Task: estimate the BLYP result for HfAg (space group P4/nmm).
Answer: calculated band gap 0.00 eV

Task: estimate the hybrid DFT (HSE06) result for Sr2HgPBi (space group P21/m).
Answer: calculated band gap 0.19 eV

Q: What does hybrid DFT (HSE06) give for TaCoS5 (space group Cmcm)?
A: The calculated band gap is 0.00 eV.

Task: estimate the hybrid DFT (HSE06) result for TiSnO4 (space group I-4m2).
Answer: calculated band gap 4.00 eV

Task: estimate the DFT-LDA result for NiRu7 (space group P-6m2) (under biaxial strain of -1% in the (10-10) plane).
Answer: calculated band gap 0.00 eV

Q: What does hybrid DFT (HSE06) give for ordered Mg0.5Cd0.5Se (space group P-4m2) (fixed MgCdS2 cell)?
A: The calculated band gap is 2.83 eV.

Q: What does hybrid DFT (HSE06) give for Na2AgBiS4 (space group I-4)?
A: The calculated band gap is 1.58 eV.

Task: estimate the evGW@r2SCAN result for In3Al3As4P2 (space group Cm).
Answer: calculated band gap 1.87 eV

Task: estimate the DFT (r2SCAN) result for CrCo4 (space group I4/m) (remark: doubtful).
Answer: calculated band gap 0.00 eV

Task: estimate the hybrid DFT (HSE06) result for PbHg3Te4 (space group Amm2) (chemically ordered, Amm2).
Answer: calculated band gap 0.00 eV

Q: What does SOGGA11-X give for SnSeS (space group P-4m2)?
A: The calculated band gap is 2.87 eV.
In the lab, SnSeS (alloy, P-3m1) shows a band gap of 1.59 eV (nanostructure, diffuse reflectance).

Task: estimate the hybrid DFT (HSE06) result for MgHg2Pb2Se5 (space group I-4m2).
Answer: calculated band gap 1.29 eV

Q: What does hybrid DFT (HSE06) give for Zr2Mo2CrC5 (space group R3m) (+2% uniaxial strain along [0001], other dimensions held)?
A: The calculated band gap is 0.00 eV.

Q: What does vdW-DF3-opt1 give for Ti2CuAl2 (space group I4mm) (under biaxial strain of -2% in the (001) plane)?
A: The calculated band gap is 0.00 eV.

Q: What does revPBE0 give for Mg8SSe7 (space group P3m1)?
A: The calculated band gap is 4.52 eV.

Task: estimate the hybrid DFT (HSE06) result for CoNi4Al5 (space group P3m1).
Answer: calculated band gap 0.00 eV